First-principles data

TiMn2O6 (10-10) (P-31m), 4.1 Å slab
functional: r²SCAN
remark: not the ground state
largest spin moment on one atom: 2.632 μB

HCrO2 (Cc), neutral O vacancy (site 1 of 2), 32-atom cell, from the pure elements
functional: r2SCAN+rVV10
defect formation energy: 4.61 eV

BaSrZnAs2 (Cmc2_1)
functional: HSE06
calculated widest gap near the Fermi level: 1.108 eV
calculated gap between filled and empty levels: 1.108 eV

PbTe3 (P4/nmm), (100) surface, 6.7 Å film
functional: r²SCAN
work function: 4.79 eV

CsRb7As2I2 (Pm)
functional: r²SCAN
mean distance from Cs to its nearest neighbour: 3.676 Å
mean distance from Rb to its nearest neighbour: 3.432 Å

MgHf2Pt4Zn (R-3m), (10-10) surface, 5.2 Å film
functional: r²SCAN
mean distance to the nearest neighbour: 2.581 Å
distance between the film's outermost nuclei: 4.844 Å
shortest distance between two atoms: 2.492 Å

RbLiPdF6 (P312)
functional: r2SCAN+D3(BJ)-ATM
energy of formation: -2.30 eV/atom

Hf3Zn2In (110) (P4/mmm), 8.5 Å slab
functional: r2SCAN+rVV10
density of states within about 0.2 eV of the Fermi level: 0.854 states/eV per atom

Rb2KAg3Sb2 (R-3m)
functional: r²SCAN
lattice constant a: 6.358 Å
lattice constant c: 22.91 Å

GaAlBP3 (P3m1)
functional: PBEsol
calculated widest gap near the Fermi level: 0.775 eV
calculated gap between filled and empty levels: 0.775 eV

Hf5CN4 (001) (I4/mmm), 11.3 Å slab
functional: LDA
density of states within about 0.2 eV of the Fermi level: 0.314 states/eV per atom

Be4CdTe5 (I-4m2), (100) surface, 8.1 Å film
functional: HISS+SOC
remark: doubtful: it includes the strain energy of another functional's geometry
surface energy: 0.37 J/m2

Zr2GaN (P6_3/mmc)
functional: PBEsol
density of states within about 0.4 eV of the Fermi level: 0.355 states/eV per atom

InGaZnO4 (R3m), Re substituting for Ga (ReGa), 1/4 substitution
functional: HLE16
net spin moment of the cell: 4 μB

TaFeB4 (11-20) (P6/mmm), 6.2 Å slab
functional: PBEsol
work function: 4.60 eV

MnNi5P (P4/mmm), neutral P-on-Mn antisite defect (PMn), 28-atom supercell, elemental reference states
functional: TM
remark: doubtful: it includes the strain energy of another functional's geometry
defect formation energy: -0.68 eV

Au2SnSb2 (11-20) (R-3m), 8.2 Å slab
functional: MS-B86bl
work function: 4.34 eV

Y4GaScN6 (C2/m)
functional: r²SCAN
mean electron mass: 0.30 m_e

hcp Co (P63/mmc), (0001) surface, 6.0 Å film
functional: HSE06
remark: doubtful: it includes the strain energy of another functional's geometry
surface energy: 1.57 J/m2
experimental value: Co (β (HCP), P63/mmc): mean surface energy = 2.1 J/m²

MoAlSb (I4mm)
functional: PBEsol+DMFT
largest lasting moment of a d shell in the paramagnet: 0.073 μB
largest instantaneous moment of a d shell: 1.711 μB
mass enhancement of the quasiparticles: 1.080

HfTa2Nb2C5 (R-3m), Zr substituting for Ta (ZrTa), 1/8 substitution
functional: HSE12s
density of states within about 0.4 eV of the Fermi level: 0.242 states/eV per atom

Pd3Se4 (R-3m), Te substituting for Se (TeSe) (site 1 of 2), 1/16 substitution
functional: r2SCAN+D3(BJ)
density of states within about 0.4 eV of the Fermi level: 0.382 states/eV per atom

PdZn5 (P-62m), neutral Pd vacancy (VPd), Pd-rich environment, 36 atoms per supercell
functional: r2SCAN+SOC
defect formation energy: 1.94 eV

VWSn (I4/mmm), Ti substituting for vanadium (Ti_V), 1/10 substitution
functional: r2SCAN+D3(BJ)-ATM
density of states within about 0.4 eV of the Fermi level: 0.752 states/eV per atom

MAX-phase V2GaC
functional: vdW-DF
density of states within about 0.4 eV of the Fermi level: 0.591 states/eV per atom

Sr3MnN3 (Cmcm), neutral N self-interstitial (N_i), 28 atoms/cell
functional: r2SCAN+rVV10
net spin moment of the cell: 1 μB
largest spin moment on one atom: 1.663 μB

PbFCl-type CeOCl (100), 6.0 Å slab
functional: MACE-MPA-0 (machine-learned potential)
surface energy: 0.75 J/m2

TaMo6 (I4/mmm), (100) surface, 4.7 Å film
functional: PBEsol
surface energy: 3.65 J/m2

AgCd2GaSe4 (I-42m)
functional: CAM-B3LYP
calculated widest gap near the Fermi level: 3.811 eV
calculated gap between filled and empty levels: 3.811 eV
experimental value: AgCd2GaSe4 (Pmn21): band gap = 1.7 eV (293 K, optical absorption edge)

Sc6InAl5 (Immm), neutral In-on-Al antisite defect (InAl) (site 1 of 3), 24-atom supercell, elemental reference states
functional: PBEsol
defect formation energy: 0.09 eV

Sc7Ge2Te2 (010) (Imm2), 13.7 Å slab
functional: PBEsol
work function: 3.81 eV

LaRuIn4, (001) film, thickness ≈ 15 Å, indices referred to the ordered cell, Sn substituted for the outermost In
functional: PBEsol
work function: 3.33 eV